We ran GGA-PBEsol on monoclinic RbKLiAs (P2_1/m) and found that its calculated minimum direct energy gap is 0.869 eV.
We ran B3LYP on monoclinic C6H4BrNO (P2_1) (at 8 GPa) and found that its calculated minimum direct energy gap is 2.635 eV.
When trigonal Cd5HgSe4Te2 (P3m1) is calculated with TPSSh, the calculated minimum direct energy gap is 0.511 eV.
When triclinic KPH (P1) (uniaxial ε_[100] = +3%, ε⊥ = 0) is calculated with CAM-B3LYP, the calculated minimum direct energy gap is 5.634 eV.
We ran HSE06 on rhombohedral Ge2S3 (R-3) and found that its calculated minimum direct energy gap is 0.886 eV.
When C4H12Br6O4Ta2 (P-1) (-4.5% biaxial strain in the (001) plane) is calculated with HSE06+D3, the calculated minimum direct energy gap is 3.618 eV, the energy relative to the unstrained structure is 6.057 meV per atom and the mean in-plane stress σ∥ (positive = tensile) is -1.431 GPa.
We ran HSE06 on rhombohedral K2NaYCl6 (R-3) (+1.5% (0001) biaxial strain) and found that its calculated minimum direct energy gap is 6.610 eV, its median optical excitation energy is 11.11 eV, its energy relative to the unstrained structure is 1.224 meV per atom and its mean in-plane stress σ∥ (positive = tensile) is 0.515 GPa.
When N3Cl (Cmc21) (at 1 GPa) is calculated with r2SCAN+D3(BJ), the calculated minimum direct energy gap is 2.375 eV.
When tetragonal SrCuTeF (P4/nmm) is calculated with GW (G0W0 from r2SCAN), the calculated minimum direct energy gap is 2.417 eV.
When rhombohedral ordered GeSe0.6Te0.4 (R-3m) is calculated with r²SCAN, the calculated minimum direct energy gap is 0.288 eV.
When ScAlTa2O8 (P2) (on the lattice of LuAlTa2O8) is calculated with HSE06, the calculated minimum direct energy gap is 5.277 eV and the median optical excitation energy is 9.695 eV.
We ran r²SCAN on tetragonal BaTiPb2O6 (P4mm) and found that its calculated minimum direct energy gap is 1.325 eV.
We ran HSE06 on tetragonal strontium titanate (+1.5% (110) biaxial strain) and found that its calculated minimum direct energy gap is 3.278 eV, its energy relative to the unstrained structure is 5.713 meV per atom and its mean in-plane stress σ∥ (positive = tensile) is 5.489 GPa. Experiment gives unstrained SrTiO3 (perovskite, I4/mcm) a band gap of 3.26 eV (single crystal, 3 K, optical absorption).
When monoclinic C6H9N3Te2 (P2_1) is calculated with SCAN0, the calculated minimum direct energy gap is 2.944 eV.
We ran HSE06 on cubic Sn3P4 (P-43m) (-0.8% (111) biaxial strain) and found that its calculated minimum direct energy gap is 1.510 eV, its median optical excitation energy is 4.460 eV, its energy relative to the unstrained structure is 0.253 meV per atom and its mean in-plane stress σ∥ (positive = tensile) is -0.996 GPa.
When AgCNS (C2/c) (+4.5% shear strain between [100] and [010]) is calculated with HSE06, the calculated minimum direct energy gap is 3.817 eV.
When rhombohedral lead sesquioxide (R-3) is calculated with r²SCAN, the calculated minimum direct energy gap is 1.853 eV.
We ran GGA-PBEsol on ZrSn3S7Se (R3m) and found that its calculated minimum direct energy gap is 0.533 eV.
When orthorhombic CaAsP (Pna2_1) is calculated with HSE06, the calculated minimum direct energy gap is 1.848 eV.
We ran rev-vdW-DF2 on monoclinic Pb2HgO2Cl2 (C2/m) (under biaxial strain of +2.4% in the (010) plane, other dimensions fixed) and found that its calculated minimum direct energy gap is 2.648 eV.
When rhombohedral Ga3AlAs3Sb (R3m) is calculated with B3PW91, the calculated minimum direct energy gap is 0.983 eV.
When monoclinic BaSrBi4O12 (C2/m) (under biaxial strain of +1.6% in the (001) plane, other dimensions fixed) is calculated with DSH, the calculated minimum direct energy gap is 3.653 eV.
We ran r²SCAN on cubic Sn3As4 (P-43m) (at 2 GPa) and found that its calculated minimum direct energy gap is 0.974 eV.
We ran WC on orthorhombic BaPbZr2O6 (Amm2) and found that its calculated minimum direct energy gap is 3.671 eV.